DFT results

At the PBEsol+DMFT level, ZrMn<sub>2</sub>P<sub>2</sub> (zirconium manganese phosphide) (#139) shows a computed band gap of 0.00 eV. According to BLYP+D3(BJ), the (010) face of CN (#58) (t<sub>film</sub> = 10.6 Å) has a computed band gap of 0.00 eV. According to HISS+SOC, the (100) face of CaPt<sub>2</sub>Ga<sub>2</sub> intermetallic (#129) (t<sub>film</sub> = 6.1 Å) has a computed band gap of 0.00 eV. According to r2SCAN+D3(BJ), ordered BiI<sub>0.5</sub>Br<sub>2.5</sub> (#1) has a computed band gap of 3.02 eV. Experiment gives bulk Ca2SnS4 (orthorhombic) a band gap of 2.32 eV. According to r2SCAN+D3(BJ), the (100) face of Ca<sub>2</sub>SnS<sub>4</sub> (calcium tin sulfide) (#55) (t<sub>film</sub> = 7.0 Å) has a computed band gap of 1.31 eV. According to PBEsol+D3, the (010) face of BaMgSi (barium magnesium silicide) (#62) (t<sub>film</sub> = 4.8 Å) has a computed band gap of 0.26 eV. At the PBEsol level, the (100) surface of Pb7S3Se4 (C2/m) (8.6 Å film) shows a computed band gap of 0.40 eV. Measurements on Ti3Co (phase not stated) find a band gap of 0 eV (a metal, no gap). According to r2SCAN-L, Ti<sub>3</sub>Co intermetallic (#44) has a computed band gap of 0.00 eV. Experimentally, bulk GeI2 (P-3m1) has a band gap of 2.59 eV (optical measurement). At the HSE06 level, a free-standing 2D crystal of GeI<sub>2</sub> (#186) (4-layer slab) shows a computed band gap of 2.63 eV. According to HISS, CaCo<sub>4</sub>As<sub>2</sub> (calcium cobalt arsenide) (#136) has a computed band gap of 0.00 eV. At the HSE03 level, a (010) thin film of Pd<sub>3</sub>Te<sub>2</sub> (palladium telluride) (thickness ≈ 11 Å) shows a computed band gap of 0.00 eV. At the HSE12 level, YInSe<sub>3</sub> (yttrium indium selenide) (#11) shows a computed band gap of 2.56 eV.